DFT results

Task: estimate the r2SCAN meta-GGA result for substitutional magnesium on the indium site (MgIn) (site 2 of 4) in In$_{4}$GaAlSb$_{6}$ (space group Pmm2, No. 25) (1 in 8) (remark: doubtful).
Answer: substitution energy -0.55 eV

Q: What does r²SCAN+D3(BJ) give for the (010) surface of Cu2GeS2Se (space group Imm2) (11.2 Å film) (remark: doubtful: it includes the strain energy of another functional's geometry)?
A: The surface energy is 0.59 J/m².

Q: What does HSE06 hybrid DFT give for the (110) surface of Sc$_{2}$NiAg (space group P4/mmm, No. 123) (4.5 Å film)?
A: The calculated band gap is 0.00 eV.

Q: What does r²SCAN+rVV10 give for Co$_{2}$PdSi$_{2}$ (space group P4/mbm, No. 127)?
A: The volume is 11.4 Å³ per atom.

Q: What does PET-OMat-S (machine-learned potential) give for the (100) surface of CSi$_{7}$ (space group C2/m, No. 12) (3.7 Å film)?
A: The surface energy is 0.46 J/m².

Q: What does r2SCAN meta-GGA give for a neutral vacancy on the zinc sublattice (VZn) (site 2 of 5) in MgZn$_{5}$S$_{5}$Te (space group P3m1, No. 156) (48-atom cell) (remark: doubtful)?
A: The net spin moment of the cell is 0.222 μB and the largest spin moment on one atom is 0.097 μB.

Task: estimate the PET-MAD-S 1.6 (machine-learned potential) result for substitutional germanium on the tin site (GeSn) in HfTaSn$_{2}$S$_{8}$ (space group C2/m, No. 12) (1 in 4) (remark: doubtful: it includes the strain energy of another functional's geometry).
Answer: substitution energy 0.73 eV

Task: estimate the DFT-LDA result for a neutral Al vacancy in Mg2TaAlB8 (space group P6/mmm) (48-atom cell).
Answer: density of states within about 0.4 eV of the Fermi level 0.204 states/eV per atom

Q: What does HSE06 hybrid DFT give for substitutional iodine on the bromine site (IBr) (5-fold site) in Li$_{2}$MgBr$_{4}$ (space group Cmmm, No. 65) (6.25% I)?
A: The calculated widest gap near the Fermi level is 5.420 eV and the calculated gap between filled and empty levels is 5.420 eV.

Q: What does r2SCAN meta-GGA give for Mg$_{2}$HfGeO$_{6}$ (space group R3, No. 146)?
A: The volume is 10.5 Å³ per atom.

Q: What does HSE06 hybrid DFT give for the (110) surface of Ir$_{3}$ZnGa$_{2}$ (space group P4/mmm, No. 123) (8.5 Å film) (remark: doubtful: it includes the strain energy of another functional's geometry)?
A: The surface energy is 1.99 J/m².

Task: estimate the PET-OMat-S (machine-learned potential) result for the (100) surface of potassium aurate (space group Cmcm, No. 63) (4.3 Å film).
Answer: surface energy 0.16 J/m²

Task: estimate the vdW-DF3-opt2 result for the (001) surface of RhSn4 (space group I41/acd) (11.6 Å film) (remark: doubtful: it includes the strain energy of another functional's geometry).
Answer: surface energy 0.69 J/m²

Task: estimate the r²SCAN+D3(BJ)-ATM result for the (10-10) surface of HfRhAs (space group P-62m) (11.4 Å film).
Answer: surface energy 2.23 J/m²

Task: estimate the MS-B86bl result for the (11$\bar{2}$0) surface of mitrofanovite Pt$_{3}$Te$_{4}$ (10.0 Å film).
Answer: work function 4.67 eV

Task: estimate the PET-OMat-S (machine-learned potential) result for a neutral tin antisite on the nickel site (SnNi) (site 3 of 4) in La$_{3}$Ni$_{8}$Sn (space group Cm, No. 8) (36-atom cell, from the pure elements).
Answer: defect formation energy 0.32 eV

Task: estimate the r2SCAN meta-GGA result for substitutional phosphorus on the sulfur site (PS) (site 1 of 3) in Ag$_{2}$BiAlS$_{4}$ (space group Pmn2$_{1}$, No. 31) (6.25% P).
Answer: calculated widest gap near the Fermi level 1.140 eV and calculated gap between filled and empty levels 0.056 eV

Task: estimate the PET-OMat-S (machine-learned potential) result for a neutral Sr interstitial in Sr3Pd4Sb4 (space group Pmmm) (33-atom cell, from the pure elements).
Answer: defect formation energy 0.97 eV

Q: What does r²SCAN+SOC give for Zr$_{3}$Zn$_{3}$N (space group Fd$\bar{3}$m, No. 227)?
A: The energy of formation is -0.85 eV per atom.

Task: estimate the HSE06 hybrid DFT result for a (100)-oriented film of CsHSe (about 10 Å thick (on the ordered crystal's own axes), with Rb for the outermost Cs).
Answer: calculated band gap 3.49 eV

Task: estimate the PBEsol+SOC result for the (10-10) surface of BaMnP2Se8 (space group P-3) (5.3 Å film).
Answer: largest spin moment on one atom 3.628 μB and largest orbital moment on one atom, in size 0.020 μB

Q: What does HSE06 hybrid DFT give for P substituting for N (next to 4 V and 2 W) in V2W2CN3 (space group Fmm2) (1 in 9)?
A: The substitution energy is 2.21 eV.

Task: estimate the r²SCAN-L result for Pd4GaAl3 (space group R3).
Answer: density of states within about 0.4 eV of the Fermi level 0.277 states/eV per atom

Task: estimate the HSE06 hybrid DFT result for substitutional tellurium on the sulfur site (TeS) (site 1 of 4) in RbSbS$_{2}$ (space group P$\bar{1}$, No. 2) (1 in 16).
Answer: lattice constant a 6.726 Å, lattice constant b 6.628 Å, lattice constant c 12.33 Å, mean distance from the doped site to its nearest neighbour 2.776 Å and change in volume per atom 2.220 %

Task: estimate the r2SCAN meta-GGA result for BaSi$_{6}$ (space group Cmcm, No. 63).
Answer: lattice constant a 4.484 Å, lattice constant b 10.40 Å and lattice constant c 12.04 Å
Experimentally, BaSi6 (Cmcm) has a = 4.485, b = 10.375, c = 11.969 Å (X-ray powder diffraction, on the paper's own axes).

Q: What does r²SCAN+D3(BJ) give for substitutional oxygen on the nitrogen site (ON) (site 3 of 6) in In$_{2}$Al$_{2}$N$_{3}$Sb (space group Pm, No. 6) (1 in 12) (remark: doubtful: it includes the strain energy of another functional's geometry)?
A: The substitution energy is -2.54 eV.

Task: estimate the r²SCAN0 result for substitutional germanium on the aluminum site (GeAl) (4-fold site) in brownmillerite dicalcium aluminate (1 in 8) (remark: doubtful).
Answer: calculated widest gap near the Fermi level 2.936 eV

Q: What does MACE-MPA-0 (machine-learned potential) give for substitutional vanadium on the palladium site in pyrite-type palladium pernitride (space group Pa$\bar{3}$, No. 205) (1 in 16)?
A: The substitution energy is -1.91 eV.

Task: estimate the HSE06 hybrid DFT result for Sn substituting for Ga (12-fold site) in AgGa6 (space group P4/mmm) (1 in 24).
Answer: substitution energy 0.33 eV

Task: estimate the r2SCAN meta-GGA result for Mn2Co3Si (space group Cmmm).
Answer: calculated band gap 0.00 eV

Q: What does DFT-LDA give for the (10$\bar{1}$0) surface of SrCa$_{2}$Te$_{3}$ (space group P$\bar{3}$m1, No. 164) (11.8 Å film) (remark: doubtful: it includes the strain energy of another functional's geometry)?
A: The surface energy is 1.00 J/m².

Q: What does PBEsol+DMFT give for substitutional titanium on the hafnium site (TiHf) in MgHfFe$_{4}$ (space group F$\bar{4}$3m, No. 216) (1 in 4)?
A: The largest lasting moment of a d shell in the paramagnet is 1.233 μB and the largest instantaneous moment of a d shell is 2.112 μB.